DFT results

BaAg8Cd3Zn12Ga8S32 [P1] by r2SCANh => volume 21.6 Å³ per atom
Al₆PdSr [P4/mmm], (102) surface plane by DFT-r2SCAN => adsorption energy of whole H2 in r2SCAN -0.09 eV
Co₂KSe₃ [P2₁/m] by DFT-r2SCAN => volume 22.0 Å³ per atom
V₄SnO₁₂ [C2], Co_Sn by r2SCAN, against HSE06's band edges => defect's donor level, below the conduction-band bottom 3.47 eV, defect's acceptor level, above the valence-band top 1.82 eV, defect's deepest level, from the nearer band edge 1.82 eV, peak of the defect's emission 2.41 eV, defect's classical barrier to capture 2.47 eV
CdAg₂SiTeS₃ [Cm] by DFT-r2SCAN => bulk modulus 52 GPa
Bi₃Zr₂Hf [Cmcm] by DFT-r2SCAN => bulk modulus 91 GPa
La4Ga2O9 [P21/c] by HSE06 with spin-orbit coupling where it matters, at 300 K => density-of-states mass of the electrons in HSE06 0.52 mₑ
Ba4GeSiS8 [Pmc21] by r2SCAN+rVV10 => theoretical band gap 2.93 eV
FeCd₂SbO₆ [R3] by r2SCAN+U => largest atomic moment 3.99 μB, magnetisation 0.00 T, lead of parallel spins over the best other order -6 meV per magnetic atom
SnNi₄La₂Sb₃ [P4̄m2], (111) surface plane, no spin by DFT-r2SCAN => surface energy 1.06 J/m²
TlCuZrS3 [Cmcm] by DFT-HSE06 => theoretical least direct gap 1.57 eV, theoretical band gap with spin-orbit coupling 1.54 eV
Zn₃SeS₂ [Cc] by G0W0 with spin-orbit coupling => theoretical band gap 3.26 eV
Sn₂Rh₃Tb [P3̄m1] by DFT-PBEsol => density 11.05 g/cm³, energy above competing phases 62 meV/atom, states at Fermi level 0.65 per eV per atom
In₄HgTe₃ [P2/c], (101̄) surface plane by the study of adsorption in HSE06 (starting from r2SCAN+rVV10's structures) => adsorption energy of CO by HSE06 -0.03 eV
Nd(OH)2Cl [P21/m] by DFT-r2SCAN => volume 12.7 Å³ per atom [expt.: volume = 12.58 Å³/atom (diffraction)]
Pt9Zn2Sb [P4/mmm], interstitial S by DFT-r2SCAN (remark: with the framework broken) => binding energy of one added S atom -2.05 eV
Th₂S₃ [Pnma] by r2SCAN+rVV10 => density 8.02 g/cm³, energy above competing phases 5 meV/atom, cohesive energy 6.64 eV/atom, states at Fermi level 0.43 per eV per atom [expt.: density = 7.87 g/cm³ (orthorhombic)]
Sr2ZnTeO6 [C2/m] by DFT-r2SCAN => elongation of the equilibrium shape 1.02, flatness of the equilibrium shape 1.056, share of the equilibrium shape on its main form of face 26 %, mean surface energy of the equilibrium shape 1.14 J/m², formation energy of a 5 nm particle -2.117 eV per atom, sphericity of the equilibrium shape 0.95
WZnN₂ [P6₃/mmc], V_Zn⁰ by r2SCAN with the RPA's correction => energy of a vacancy of Zn with the RPA's correction -0.40 eV
Mo₃W₅ [P4/mmm], (001) surface plane by DFT-r2SCAN => work function 2.91 eV
In₂HgCu₂S₅ [Cm] by r2SCANh => volume 22.1 Å³ per atom
ZrTe₄ [I4₁/a], (110) surface plane by DFT-r2SCAN => surface energy 0.20 J/m²
CaAgSb [Pnma] by DFT-r2SCAN => volume 25.0 Å³ per atom [expt.: volume = 24.75 Å³/atom (diffraction)]
V₃Ta₂C₄ [C2/m] by DFT-r2SCAN => density 9.76 g/cm³, energy above competing phases 88 meV/atom, cohesive energy 7.30 eV/atom, states at Fermi level 0.41 per eV per atom